Computed values

antiperovskite Ca₃NSb (uniaxially strained by +3.6% along [001]) was studied in PBE, where its computed direct gap Eg,dir equals 0.285 eV.
Cs₂HfI₆ [Fm3̄m] was studied in r2SCAN, where its computed direct gap Eg,dir equals 2.531 eV.
Within GW (G₀W₀@PBE), BeS₂Zn [P3m1] (uniaxially strained by +1% along [0001]) is found to have a computed direct gap Eg,dir of 4.496 eV.
Al₂BP₃ [I4̄m2] (uniaxially strained by +1% along [100]) was studied in optB86b-vdW, where its computed direct gap Eg,dir equals 0.949 eV.
Within rSCAN, GaAlN2 [R3m] is found to have a computed direct gap Eg,dir of 3.361 eV.
Within HSE06@PBE, ordered Mg₀.₅Zn₀.₅O [P6̄m2] (uniaxially strained by -1% along [11̄00]) is found to have a computed direct gap Eg,dir of 3.831 eV. Experiment gives Mg0.5Zn0.5O (alloy, P63mc) a band gap of 4.5 eV (film).
Within HSE06@PBE, KTaO3 [Pm-3m] (-0.75% biaxial strain in the (001) plane) is found to have a computed direct gap Eg,dir of 4.583 eV. In experiments on unstrained KTaO3 (Pm-3m), the smallest direct gap is 4.35 eV (single crystal, spectroscopic ellipsometry).
O₂Ti [Pnma] was studied in PBEsol, where its computed direct gap Eg,dir equals 3.312 eV. When O2Ti (anatase, I41/amd) is measured, the smallest direct gap is 3.5 eV.
Within B3LYP, galena (PbS) ((001)-plane biaxial strain: +1.2%) is found to have a computed direct gap Eg,dir of 1.535 eV. Experiment gives unstrained PbS (rocksalt, Fm-3m) a smallest direct gap of 0.41 eV (300 K).
zinc-blende AlAs [F-43m] (-3.6% uniaxial strain along [110]) was studied in GW (G₀W₀@PBEsol), where its computed direct gap Eg,dir equals 2.719 eV. Measurements on unstrained AlAs (F-43m) find a smallest direct gap of 3.1 eV (0 K, at zone centre).
CaC2 [I4/mmm] (at 10 GPa) was studied in PBE, where its computed direct gap Eg,dir equals 2.003 eV.
Within PBEsol, NaO₂Tl [R3̄m] (at 4.5 GPa) is found to have a computed direct gap Eg,dir of 0.865 eV.
Within PBEsol, Rb2Te [Fm-3m] (on the lattice of K2Te) is found to have a computed direct gap Eg,dir of 2.513 eV.
half-Heusler LiMgN was studied in PBEsol, where its computed direct gap Eg,dir equals 2.440 eV. Experiment gives LiMgN (alloy, Fm-3m) a band gap of 3.2 eV (photoacoustic spectroscopy).
Within PBEsol, defect chalcopyrite CdGa₂S₄ [I4̄] is found to have a computed direct gap Eg,dir of 2.184 eV. In the lab, it shows a smallest direct gap of 3.25 eV (thiogallate, 300 K, forbidden transition, optical).
antifluorite Li2Te [Fm-3m] (-1.2% uniaxial strain along [111]) was studied in PBEsol, where its computed direct gap Eg,dir equals 3.105 eV.